Formula; Symmetry; System; Method; Remark; Result; observed
AuGaSeTe; R3m; +1% biaxial strain in the (0001) plane; TPSS; -; "DOS near E_F (about ±0.2 eV) 0.177 states/eV per atom; average Fermi velocity 3.774 10⁵ m/s"; -
cubic InS; F-43m, no. 216; -; PBE+D3(BJ); -; "ρ 4.050 g/cc; average nearest-neighbor distance 2.694 Å; unit cell dimension a 6.222 Å; minimum distance from In to any other atom 2.694 Å"; InS (Pnnm): density 5.18 g/cm³
tetragonal Mg2SSe; P-4m2, no. 115; uniaxial strain ε = -0.5% along [110]; PW91; -; calculated lowest direct band-gap energy E_dir 2.836 eV; -
Ge9C; Cm; -; PET-OMAD-S (machine-learned potential); -; volume per atom 20 Å³ per atom; -
rhombohedral WTi4C5; R-3m, no. 166; -; SevenNet-0 (machine-learned potential); -; ΔH_f -0.8 eV per atom; -
Ga5P3As2; R3m; +2.4% biaxial strain in the (0001) plane; PBE+D3(BJ); -; calculated band-gap energy 0.6 eV; unstrained GaAs0.4P0.6 (alloy, F-43m): band gap 2.1 eV (300 K)
rhombohedral CrTaN2; R-3m, no. 166; -; PBEsol; -; "ρ 11.47 g/cc; average nearest-neighbor distance 2.094 Å; unit cell dimension a 3.055 Å; lattice constant c 14.02 Å; mean distance d_avg of the 6 nearest atoms from the Ta site 2.163 Å"; -
orthorhombic SnSi3; Fmm2, no. 42; -; LDA; without LO-TO splitting; highest-frequency Γ mode without LO–TO splitting 486 1/cm; -